DFT results

## α-cristobalite GeO₂ (P4₁2₁2)
DFT-r2SCAN results
unit-cell edge length a: 4.981 Å
lattice constant c: 7.102 Å
density ρ: 3.944 g/cm^3
mean nearest-neighbour (NN) spacing: 1.749 Å
separation of the closest pair of atoms: 1.749 Å
measured: a = 4.99, c = 7.06 Å (α-cristobalite type); GeO2 (rutile, P42/mnm): density 6.286 g/cm³ (293 K, X-ray)

## V₂ZrO₇ (Pa3̄), Pd substituting for Zr, 1 in 4
DFT-r2SCAN results
unit-cell edge length a: 8.810 Å
average nearest-neighbor distance at the 6-coordinate dopant site: 1.950 Å
atomic volume change ΔΩ/Ω_0: -3.469 %

## Cu₂Ag (P3̄m1)
DFT-r2SCAN results
unit-cell edge length a: 2.720 Å
lattice constant c: 6.377 Å

## Sc4ZnN3 (P63/mmc), Fe substituting for Zn, 16.7% Fe
DFT-r2SCAN results
unit-cell edge length a: 3.187 Å
lattice constant c: 24.62 Å
average nearest-neighbor distance at the 12-coordinate dopant site: 3.075 Å
atomic volume change ΔΩ/Ω_0: -0.383 %

## GeSi₁₁ (P31m)
DFT-r2SCAN results
unit-cell edge length a: 6.661 Å
lattice constant c: 6.357 Å

## Mn₂ScYCSi₂ (Cm)
DFT-r2SCAN results
unit-cell edge length a: 10.41 Å
length of lattice vector b: 3.738 Å
lattice constant c: 6.764 Å

## ordered Sn₀.₄₃₇₅Si₀.₅₆₂₅ (Pmm2), In substituting for Sn (site 6 of 7), 1 in 14
DFT-r2SCAN results
unit-cell edge length a: 4.140 Å
length of lattice vector b: 4.198 Å
lattice constant c: 24.05 Å
average nearest-neighbor distance at the 4-coordinate dopant site: 2.683 Å
atomic volume change ΔΩ/Ω_0: -0.011 %

## Pb₂BaS₃ (P3̄m1), P substituting for S (next to 3 Ba and 3 Pb), 16.7% P
DFT-r2SCAN results
unit-cell edge length a: 4.313 Å
lattice constant c: 10.63 Å
average nearest-neighbor distance at the 6-coordinate dopant site: 3.059 Å
atomic volume change ΔΩ/Ω_0: -0.701 %

## MoW₂VSi₈ (P4/mmm)
DFT-r2SCAN results
unit-cell edge length a: 3.186 Å
lattice constant c: 15.60 Å

## ZnAl2SiN4 (I-42m)
DFT-HSE06 results
unit-cell edge length a: 6.236 Å
length of lattice vector b: 6.236 Å
lattice constant c: 8.484 Å
density ρ: 4.095 g/cm^3
mean nearest-neighbour (NN) spacing: 1.819 Å
avg. distance from Al to its 4 NNs: 1.889 Å

## Nb₂SrBa₃O₉ (P3̄m1)
DFT-r2SCAN results
unit-cell edge length a: 5.958 Å
lattice constant c: 7.647 Å

## AlGa₂AgLa (I4̄m2)
DFT-r2SCAN results
unit-cell edge length a: 4.302 Å
lattice constant c: 11.04 Å
density ρ: 6.717 g/cm^3
mean nearest-neighbour (NN) spacing: 2.708 Å
separation of the closest pair of atoms: 2.498 Å

## ordered MoS₀.₂₅Se₀.₅Te₁.₂₅ (Cm)
r²SCAN+rVV10 results
unit-cell edge length a: 28.24 Å
length of lattice vector b: 3.433 Å
lattice constant c: 5.939 Å

## Co₃V (Pm3̄m)
DFT-r2SCAN results
unit-cell edge length a: 3.476 Å
density ρ: 9.005 g/cm^3
mean nearest-neighbour (NN) spacing: 2.458 Å
avg. distance from Co to its 12 NNs: 2.458 Å
measured: a = 3.562 Å (polycrystal, X-ray diffraction)

## AlNb₂C MAX phase, Mn substituting for Al, 1 in 8
DFT-r2SCAN results
unit-cell edge length a: 3.104 Å
lattice constant c: 14.02 Å
average nearest-neighbor distance at the 12-coordinate dopant site: 3.003 Å
atomic volume change ΔΩ/Ω_0: 0.424 %

## BaAgTeF (P4/nmm), Zn substituting for Ag, 1 in 8
DFT-r2SCAN results
unit-cell edge length a: 4.564 Å
lattice constant c: 9.676 Å
average nearest-neighbor distance at the 8-coordinate dopant site: 3.095 Å
atomic volume change ΔΩ/Ω_0: 0.505 %